Computed values

tetragonal ZrO$_{2}$, (100) surface, 10.9 Å slab by HSE06@PBE → conduction band minimum below the vacuum level 1.68 eV; vs measured: ZrO2 (phase not stated): electron affinity 2.4 eV
alpha-SnSe, 2D form, 3L by rVV10 → conduction band minimum below the vacuum level 3.82 eV; vs measured: SnSe (orthorhombic (GeS-type, Pnma)): electron affinity 4.03 eV ((100) face, photoemission plus optical absorption)
tetragonal CuI, 2D form, 3L by LDA → conduction band minimum below the vacuum level 2.75 eV; vs measured: CuI (F-43m): electron affinity 3 eV
SnPtS$_{2}$Se$_{2}$ (C2/m, #12), 2D form, 2L by r²SCAN+rVV10 → conduction band minimum below the vacuum level 4.96 eV
chalcopyrite LiInTe$_{2}$ (I-42d, #122), (110) surface, 4.6 Å slab by HSE → conduction band minimum below the vacuum level 3.64 eV
Cr$_{2}$I$_{3}$Br$_{3}$, 2D form by LDA (remark: doubtful) → conduction band minimum below the vacuum level 5.03 eV
BiSb$_{3}$Se$_{2}$Te$_{4}$, neutral Se-site vacancy (next to 2 Bi and 4 Sb) in a sheet, 20-atom host supercell by HSE06@PBE → conduction band minimum below the vacuum level 3.98 eV
InAlSe3 (R3c), (11-20) surface, 13.3 Å film by HSE06@PBE → conduction band minimum below the vacuum level 4.81 eV
SiGe (Pmma, #51), (001) surface, 11.2 Å film with H-terminated surfaces by GGA-PBEsol → conduction band minimum below the vacuum level 3.73 eV
In2AlAs2Sb (P3m1), (11-20) surface, 6.5 Å film by r²SCAN → conduction band minimum below the vacuum level 4.55 eV
δ-GaSe (P63mc), sheet, 3 layers by r²SCAN+rVV10 → conduction band minimum below the vacuum level 3.74 eV; vs measured: GaSe (phase not stated): electron affinity 3.35 eV
α-Li$_{3}$N, (10-10) surface, 12.5 Å slab by HSE06@PBE → conduction band minimum below the vacuum level 1.76 eV
InSbSeTe2 (R3m), sheet, 1 layer by revPBE+D3(BJ) (remark: doubtful) → conduction band minimum below the vacuum level 4.77 eV
Sb$_{2}$S$_{3}$ (Pnma, #62), 2D form, 1 monolayer by PBE+D3(BJ) → conduction band minimum below the vacuum level 4.20 eV
Cr$_{2}$Cl$_{3}$Br$_{3}$ (R3, #146), 2D form, 2L by MS2 (remark: doubtful) → conduction band minimum below the vacuum level 4.25 eV
AlInGa4Se6, 2D form by PBE+D3 (remark: doubtful) → conduction band minimum below the vacuum level 4.02 eV
Hf2ZrS6 (R-3), sheet, 1 layer by optB86b-vdW → conduction band minimum below the vacuum level 5.34 eV
MgCdZn2S4 (P3m1), (11-20) surface, 6.0 Å film by GGA-PBE → conduction band minimum below the vacuum level 3.65 eV
In$_{2}$AlNP$_{2}$ (P3m1, #156), (11-20) surface, 7.7 Å slab by PBEsol+D3(BJ) → conduction band minimum below the vacuum level 4.29 eV
WMoTe$_{4}$ (Pmma, #51), 2D form, 1 monolayer by rev-vdW-DF2 → conduction band minimum below the vacuum level 3.89 eV
MgO, (001) surface, 4.2 Å slab by PW91 → conduction band minimum below the vacuum level 2.00 eV; vs measured: MgO (Fm-3m): electron affinity 1 eV
Bi$_{2}$O$_{2}$Se (I4/mmm, #139), (101) surface, 3.7 Å slab by HSE06+D3(BJ) → conduction band minimum below the vacuum level 3.18 eV
BaSeO$_{3}$ (P2$_{1}$/m, #11), (010) surface, 5.6 Å slab by GGA-PBE → conduction band minimum below the vacuum level 1.77 eV
β-Cu2HgI4 (I-42m), (101) surface, 5.6 Å film by HSE → conduction band minimum below the vacuum level 3.90 eV